When Mo3S4Se2 [Cm] is calculated with r2SCAN+D3(BJ) (remark: doubtful), the electron effective mass m* is 0.65 mₑ. When Mg2RuH6 [Fm-3m] (+1% uniaxial strain parallel to [111]) is calculated with HSE06, the atomic volume is 7.9 Å^3/atom. When Sc2MnTeO8 [Cmmm] (no spin) is calculated with r2SCAN+rVV10, the reflectivity at 589 nm is 30.10 %, the 589 nm refractive index is 2.895, the extinction coefficient at 589 nm is 1.182, the 193 nm refractive index is 2.416 and the extinction coefficient at 193 nm is 1.135. When NaLiBeGeSe4 [I-4] (-1% uniaxial strain parallel to [001]) is calculated with r²SCAN, the reciprocal of the direction-averaged inverse hole effective mass is 0.649 mₑ. We ran HSE12 on MgSc2Fe [P4/mmm] ((001) in-plane biaxial strain of -1%) and found that its atomic volume is 19.0 Å^3/atom. We ran optB88-vdW on Ta7Mo [R-3m] and found that its near-Fermi-level density of states (DOS, window half-width ≈ 0.2 eV) is 1.153 states/eV per atom. When SrMg3PbN4 [P1] (36% unlike-species pairs, Cm ordering) is calculated with HSE06, the atomic volume is 14.6 Å^3/atom. We ran PBEsol on Fe6InSb [P4/mmm] ((001) in-plane biaxial strain of +1.2%) and found that its net magnetization is 1.67 μB/atom. We ran HSEsol on Co2CuAl4 [C2/m] and found that its theoretical bandgap energy is 0.00 eV. When InSiO3 [P-31m] is calculated with PBEsol, the elastic stiffness coefficient c13 is 75.19 GPa, the elastic stiffness coefficient c33 is 171.1 GPa, the elastic stiffness coefficient c44 is 40.66 GPa, the VRH Poisson's ratio is 0.308, the polycrystalline longitudinal sound velocity is 6.498 km s⁻¹ and the speed of sound (shear waves, polycrystal) is 3.421 km s⁻¹. When pyrochlore-type indium disilicate (15 GPa) is calculated with SCAN+rVV10, the electron effective mass m* is 0.32 mₑ. We ran PBEsol+SOC on Nb3Co2Al3 [P-62m] and found that its net magnetization is 0.21 μB/atom. When HfTaNb2S8 [C2/m] ((100) in-plane biaxial strain of +3%) is calculated with EV93, the near-Fermi-level density of states (DOS, window half-width ≈ 0.4 eV) is 0.431 states/eV per atom. When TiAlO3 [Pnma] (+3% uniaxial strain parallel to [010]) is calculated with vdW-DF2, the net magnetization is 0.20 μB/atom. We ran HSE06 on GeAs2Te4 [R-3m] and found that its theoretical direct gap Eg,dir is 0.519 eV. We ran HSE06 on Al5PSb4 [R3m] ((0001) in-plane biaxial strain of +0.5%) and found that its atomic volume is 27.7 Å^3/atom. When LaC2 (lanthanum dicarbide) [C2/m] is calculated with PET-OMat-S (machine-learned potential), the atomic volume is 15.6 Å^3/atom. As measured, LaC2 (I4/mmm) has a volume of 16.95 Å³/atom (diffraction). We ran r²SCAN on IrPtNi3Al5 [P4mm] ((001) in-plane biaxial strain of +1.2%) and found that its a is 2.946 Å, its lattice parameter c is 14.67 Å, its calculated density is 9.107 g/cc, its average nearest-neighbor distance ⟨dNN⟩ is 2.532 Å, its shortest Al nearest-neighbour distance is 2.496 Å and its maximum first-shell bond length around aluminum is 3.274 Å. We ran PBEsol on Sr2SnO4 (strontium orthostannate) [P2_1/c] (+1.6% uniaxial strain parallel to [010]) and found that its electron effective mass m* is 0.38 mₑ. When ZrNi2Si2 [I4/mmm] is calculated with HSE06 (remark: doubtful: it includes the strain energy of another functional's geometry), the formation energy is -0.89 eV per atom. We ran rVV10 on CoPtBr6 [C2/m] (spins antiparallel between neighbouring (010) planes) and found that its maximum spin magnetic moment on a single atom is 2.420 μ_B and its energy difference ΔE relative to the calculation started from ferromagnetic (FM) order is -9.32 meV per Co atom. We ran PET-MAD-S 1.6 (machine-learned potential) on TaNbRu3 [Cmmm] and found that its atomic volume is 15.7 Å^3/atom. When Y2ScRu9 [R-3m] (cell parameters taken from Y2ScFe9) is calculated with PBEsol+DMFT, the largest long-lived d-shell local moment in the paramagnetic state is 0.278 μ_B, the highest instantaneous on-site magnetic moment of the d electrons is 1.567 μ_B and the quasiparticle mass enhancement factor m*/mb is 1.246. When InGeSb [P63mc] is calculated with MACE-MPA-0 (machine-learned potential), the elastic stiffness coefficient c44 is 16.72 GPa, the VRH Poisson's ratio is 0.339, the polycrystalline longitudinal sound velocity is 2.588 km s⁻¹, the speed of sound (shear waves, polycrystal) is 1.278 km s⁻¹ and the Debye temperature from elastic wave velocities is 142.2 K. When YW4Cu3O12 [Im-3] (cell parameters taken from YCr4Cu3O12) is calculated with PBEsol, the near-Fermi-level density of states (DOS, window half-width ≈ 0.4 eV) is 0.393 states/eV per atom, the Voigt–Reuss–Hill shear modulus is 44.39 GPa, the Young's modulus (Voigt–Reuss–Hill average) is 128.7 GPa, the elastic stiffness coefficient c11 is 649.4 GPa, the elastic stiffness coefficient c12 is 309.2 GPa and the elastic stiffness coefficient c44 is 9.40 GPa. When Pb2MgSn2Se5 [R-3m] is calculated with TPSS (remark: doubtful: it includes the strain energy of another functional's geometry), the formation energy is -0.68 eV per atom. We ran PBEsol on MgZnHg2Te4 [I-42m] and found that its theoretical direct gap Eg,dir is 0.352 eV. When C15 LuNi2 is calculated with MACE-MPA-0 (machine-learned potential), the Voigt–Reuss–Hill shear modulus is 49.55 GPa, the Young's modulus (Voigt–Reuss–Hill average) is 130.2 GPa, the elastic stiffness coefficient c11 is 168.4 GPa, the elastic stiffness coefficient c12 is 90.16 GPa, the elastic stiffness coefficient c44 is 58.02 GPa and the VRH Poisson's ratio is 0.313. We ran LDA on Ti3Pd2PtIn3 [P-62m] (+3.6% uniaxial strain parallel to [0001]) and found that its near-Fermi-level density of states (DOS, window half-width ≈ 0.2 eV) is 0.847 states/eV per atom and its maximum spin magnetic moment on a single atom is 0.000 μ_B. We ran RS-DDH on BiGaCl6 [R-3] and found that its theoretical direct gap Eg,dir is 4.226 eV. We ran DSH on C6H3Cl3 [C2/c] ((001) in-plane biaxial strain of -1.6%) and found that its theoretical bandgap energy is 6.62 eV. We ran PBEsol on α-hafnium (remark: without LO-TO splitting) and found that its highest phonon wavenumber at q = 0 (without LO–TO splitting) is 105 1/cm.